Computed values

r²SCAN run on Cr6AlP (Pm-3) finished: calculated band gap = 0.00 eV
HSE06+D3 run on rhombohedral SeTe₂ (R3m), -2.4% biaxial strain parallel to (0001) finished: calculated band gap = 0.86 eV
BLYP+SOC run on tetragonal intermetallic Ta₂WFe (P4/mmm), opposite spins on successive (100) layers finished: calculated band gap = 0.00 eV
HISS+SOC run on 2H-tantalum diselenide, -2% [112̄0] uniaxial strain finished: calculated band gap = 0.00 eV [experimental value: unstrained TaSe2 (2H, P63/mmc): band gap 0 eV (a metal, no gap)]
HSEsol run on Zn2Sc3AlO8 (R-3m) finished: calculated band gap = 4.93 eV
PBEsol+DMFT run on perovskite manganese titanate (remark: not the ground state) finished: calculated band gap = 3.17 eV
HISS run on cubic FeAl (iron monoaluminide) (Pm3̄m), [110] axis strained by +2%, remaining dimensions unchanged finished: calculated band gap = 0.00 eV [experimental value: unstrained FeAl (Pm-3m): band gap 0 eV (metallic, no gap)]
OFR2 run on trigonal Hf₃Se₉TeTi₂ (P3m1) finished: calculated band gap = 0.00 eV
AM05 run on HfNiSi3 (P2/m) finished: calculated band gap = 0.00 eV
HLE17 run on orthorhombic CdCu₂S₄Si (Pmn2₁), pressurized to 7.5 GPa finished: calculated band gap = 2.31 eV [experimental value: CdCu2S4Si (Pmn21) at ambient pressure: band gap 2.52 eV (powder, UV/Vis/NIR diffuse reflectance)]
LDA run on tetragonal zinc tin oxide (ZnSn₂O₃) (P4mm) finished: calculated band gap = 1.23 eV
HSE06 run on CuCAsS (R3m) finished: calculated band gap = 1.13 eV
HSE06+D3(BJ) run on monoclinic SSeV (Pm), NM calculation finished: calculated band gap = 0.00 eV
HSE06 run on rhombohedral scandium silver chromium selenide (Sc₃Ag₃CrSe₈) (R3̄m) finished: calculated band gap = 0.00 eV
HSE06 run on rhombohedral indium aluminum antimonide (In₆AlSb₇) (R3m), [11̄00] axis strained by +1.5%, remaining dimensions unchanged finished: calculated band gap = 0.36 eV
sX-LDA run on monoclinic BiCsKLaS₄ (P2/m), lattice fixed to that of CsKLaBiSe₄ finished: calculated band gap = 2.09 eV
HSE06 run on orthorhombic potassium cobalt telluride (K₂CoTe₂) (Ibam), moments aligned ferromagnetically finished: calculated band gap = 0.00 eV
HSE06 run on tetragonal chromium hafnium niobium nitride (CrHf₂NbN₄) (I4̄m2) finished: calculated band gap = 0.00 eV
SG4 run on orthorhombic Al₆As₅BP₂ (Imm2) finished: calculated band gap = 0.62 eV
HSE06 run on monoclinic In₂MnS₂Se₂ (C2), up-up-down spin configuration finished: calculated band gap = 2.04 eV
HSE06 run on orthorhombic magnesium vanadium oxide (Mg₂VO₃) (Immm), -2% [010] uniaxial strain finished: calculated band gap = 3.30 eV
HSE06 run on orthorhombic Mg₈SeTe₇ (Fmm2), (100) plane strained biaxially by +1.5%, remaining dimensions unchanged finished: calculated band gap = 2.96 eV
DD-PBE0+SOC run on Ta2O5 (C2/m) finished: calculated band gap = 4.00 eV [experimental value: Ta2O5 (phase not stated): band gap 4.2 eV (300 K)]
HSE12s run on ZrVCu2Ga4 (P4mm), +1.5% uniaxial strain along [100] finished: calculated band gap = 0.00 eV